Computed values

According to DFT (LDA), berthierite (FeSb2S4) (-1.2% biaxial strain in the (001) plane) (remark: doubtful: the gap is so narrow that the bands may be crossed or inverted) has a computed direct band gap of 0.322 eV.
According to DFT (PBE), rhombohedral RuCo2NiSi8 (R3m) (-2% uniaxial strain along [1-100]) has a c-axis lattice parameter of 38.76 Å, a density ρ of 5.181 g/cm³, an average nearest-neighbor distance ⟨dNN⟩ of 2.310 Å, a shortest Ni–neighbor distance in the first coordination shell of 2.326 Å, a d_max from Ni to its first coordination shell of 2.380 Å and a strain averaged over the two transverse directions of 0.748 %.
At the DFT (r2SCAN) level, Ag2AuCl3 (P-3m1) (remark: doubtful: it includes the strain energy of another functional's geometry) shows a heat of formation of -0.38 eV atom⁻¹.
At the PBE+D3(BJ) level, hexagonal MoReS4 (P-6m2) (at 1 GPa) shows a computed energy gap of 0.00 eV.
According to CHGNet 0.3.0 (machine-learned potential), MnZn (Pm-3m) has a V/N of 14.0 A^3/atom. Measurements on it find a volume of 14.47 Å³/atom (diffraction).
According to DFT (PBE), cubic palladium silicide (Pd2Si) (Fm-3m) (+1.5% biaxial strain in the (001) plane) has a lowest ω_opt(Γ) (< 0 if imaginary) of 168.1 cm-1.
According to DFT (r2SCAN), WO3 (Cmcm) (-3% uniaxial strain along [100], other dimensions held) has a total energy per atom referenced to zero strain of 10.90 meV atom⁻¹ and a tension-positive uniaxial stress of -8.293 GPa.
According to PET-OMat-S+D3(BJ) (machine-learned potential), tsumoite (bismuth monotelluride) (-0.5% biaxial strain in the (0001) plane) has a total energy per atom referenced to zero strain of 0.264 meV atom⁻¹ and a mean in-plane normal stress in the tension-positive convention of -0.248 GPa.